PbBaSe2 (R-3m)
functional: GLLB-SC
mean electron effective mass: 0.28 m_e

Ag2HgSiS3Te (Cm)
functional: GGA-PBEsol
volume: 23.4 Å³/atom

lithium monoboride (LiB) (P63/mmc)
functional: PET-OMat-S (machine-learned potential)
remark: without LO-TO splitting
highest zone-center phonon frequency: 1335 cm-1

V3NbCo4 (I4/mmm)
functional: r²SCAN
density of states within about 0.2 eV of the Fermi level: 1.102 states/eV per atom

MgCa2Se3 (Immm)
functional: v2-sregTM
calculated band gap: 2.44 eV

ordered Cs0.5Li2.5Bi (P3m1)
functional: PET-OMat-S+D3(BJ) (machine-learned potential)
remark: without LO-TO splitting
highest zone-center phonon frequency: 443 cm-1

AlAuHf (F-43m)
functional: PET-OMAD-S (machine-learned potential)
formation energy: -0.54 eV/atom

ScPtNiZn (F222)
functional: HSE
calculated band gap: 0.00 eV

Ti2SiSb3 (P-4m2)
functional: r²SCAN
calculated band gap: 0.00 eV

MoRu2Ni2 (I4mm), +4.5% shear strain between [001] and [110]
functional: PET-OMat-S (machine-learned potential)
remark: without LO-TO splitting
highest zone-center phonon frequency: 250 cm-1

NbNS (Immm)
functional: GGA-PBEsol
remark: without LO-TO splitting
highest zone-center phonon frequency: 949 cm-1

CrF3 (R-3c)
functional: LAK
largest spin moment on one atom: 2.840 μB
experiment: ordered moment = 3 μB (rhombohedral VF3 type, for Cr, neutron diffraction)

BiSr2SbO6 (R-3)
functional: r2SCAN+D4
static dielectric constant: 29.1

AlInScZr (I4/mmm)
functional: PET-OMat-S (machine-learned potential)
remark: without LO-TO splitting
highest zone-center phonon frequency: 285 cm-1

Zn2AgRu (Fm-3m)
functional: HSE
calculated band gap: 0.00 eV

LaIrGe2Si (I4mm)
functional: MACE-MPA-0 (machine-learned potential)
elastic constant C44: 58.58 GPa
Poisson's ratio (Hill average): 0.298
longitudinal speed of sound in a polycrystal: 4.638 km/s
transverse speed of sound in a polycrystal: 2.490 km/s
elastic Debye temperature: 307.7 K

SnCu7 (Fm-3m)
functional: HSE
density of states within about 0.2 eV of the Fermi level: 0.249 states/eV per atom
shear modulus (Hill average): 45.42 GPa
Young's modulus (Hill average): 120.8 GPa
elastic constant C11: 144.9 GPa
elastic constant C12: 104.8 GPa
elastic constant C44: 77.75 GPa

Co4RuWSi4 (Cmmm)
functional: mBEEF
formation energy: -0.06 eV/atom

Al2InP2Sb (I-4m2)
functional: GGA-PBEsol
formation energy: -0.25 eV/atom

CuAgIn2S4 (I-4)
functional: DFT-LDA
lowest optical phonon at the zone centre (negative if imaginary): 50.26 cm⁻¹

ordered In0.6Al0.4As (R3m), at 4 GPa
functional: GGA-PBEsol
calculated band gap: 0.49 eV

MgBa3O (Pm-3m)
functional: SOGGA
bulk modulus: 30 GPa

Ga3InP2Sb2 (P3m1), +3% biaxial strain in the (0001) plane, other dimensions held
functional: optB88-vdW
density of states within about 0.2 eV of the Fermi level: 0.056 states/eV per atom

diiron silicide (Fe2Si) (P-3m1), -0.5% biaxial strain in the (0001) plane
functional: SevenNet-l3i5 (machine-learned potential)
remark: without LO-TO splitting
highest zone-center phonon frequency: 360 cm-1

CoNaF6 (R-3), on the lattice of NaIrF6
functional: GGA-PBEsol
remark: doubtful: two programs disagree under PBEsol
largest spin moment on one atom: 1.322 μB

Ag4Sc (I4/m)
functional: MS0
volume: 17.5 Å³/atom
experiment: volume = 17.58 Å³/atom (diffraction)

VCdCaO4 (Cm)
functional: HSE
formation energy: -2.17 eV/atom

BiYO2S (P3m1)
functional: GGA-PBEsol
static dielectric constant: 27.5

ditantalum pentoxide (Ta2O5) (Cmmm), +1% biaxial strain in the (001) plane
functional: GGA-PBEsol
lattice constant a: 3.884 Å
lattice constant b: 13.15 Å
lattice constant c: 3.861 Å
density: 7.443 g/cm³
mean distance to the nearest neighbour: 1.949 Å
shortest distance from Ta to its first shell of neighbours: 1.921 Å
experiment: unstrained Ta2O5 (α, tetragonal): density = 8.53 g/cm³ (X-ray)

Sn4CuCo (P4/mmm)
functional: HSEsol
density of states within about 0.2 eV of the Fermi level: 0.299 states/eV per atom

Sc4PAsBi2 (P2/m)
functional: HSE
volume: 22.9 Å³/atom

CdCaCs2P2 (P-4m2)
functional: PET-OMAD-S (machine-learned potential)
shear modulus (Hill average): 14.79 GPa
Young's modulus (Hill average): 36.77 GPa
elastic constant C11: 51.27 GPa
elastic constant C12: 15.55 GPa
elastic constant C13: 14.50 GPa
elastic constant C33: 30.30 GPa